DFT results

Q: What does PET-MAD-S 1.6 (machine-learned potential) give for InTi₃B (Pm3̄m)?
A: The cell volume per atom is 16.0 Å³ per atom.

Q: What does vdW-DF-cx give for Ir₂Cr (C2/m) (remark: doubtful: it includes the strain energy of another functional's geometry)?
A: The E_form is -0.13 eV per atom.

Task: estimate the DFT-PBEsol result for In₅ZnHf₂Li₄ (I4/mmm).
Answer: polycrystalline P-wave velocity 3.629 km s⁻¹, transverse acoustic velocity v_T in polycrystalline form 2.102 km s⁻¹ and θ_D^el 264.1 K

Experiment gives unstrained AlN (P63mc) a volume of 10.43 Å³/atom (diffraction).
Q: What does rMS-RPBEl give for wurtzite AlN (P63mc) (-1.6% biaxial strain in the (11-20) plane)?
A: The cell volume per atom is 10.4 Å³ per atom.

Task: estimate the r2SCAN+D3(BJ) result for ordered HfSnTe₂.₅S₁.₅ (P1).
Answer: density ρ 6.111 g/cm^3, average nearest-neighbor distance 2.617 angstrom, unit-cell edge length a 6.750 angstrom, cell parameter along the b axis 7.525 angstrom, c-axis length 7.935 angstrom and average nearest-neighbor distance around S (CN = 3) 2.603 angstrom

Q: What does DFT-PBEsol give for AgTeF₆ (Fm3̄m)?
A: The bulk modulus B is 46 GPa.

Q: What does DFT-PBEsol give for ordered Ba₀.₅Sr₀.₅Te (R3m)?
A: The cell volume per atom is 39.0 Å³ per atom.

As measured, AgGaS2 (I-42d) has a formation enthalpy of -302.8 kJ/mol (298 K, EMF).
Q: What does SevenNet-l3i5 (machine-learned potential) give for chalcopyrite silver gallium sulfide?
A: The E_form is -0.52 eV per atom.

Task: estimate the DFT-PBEsol result for V₂ZrN₃ (R32).
Answer: N(E) within ~0.4 eV of E_F 0.470 states/eV per atom, Voigt–Reuss–Hill shear modulus 168.0 GPa, Young's modulus (Voigt–Reuss–Hill average) 426.2 GPa, elastic tensor component C11 528.6 GPa, elastic tensor component C12 199.2 GPa and elastic tensor component C13 162.5 GPa

Q: What does r2SCAN+D3(BJ)-ATM give for CaTeO4 (P2/c) (on the lattice of CaWO4)?
A: The calculated E_g^dir is 2.838 eV.

Task: estimate the DFT (LDA) result for TaSi (Cmcm) (remark: doubtful).
Answer: ⟨v_F⟩ 5.465 10⁵ m/s

Q: What does DFT-HSE06 give for AuCa₂P (Fm3̄m)?
A: The calculated energy band gap is 0.64 eV.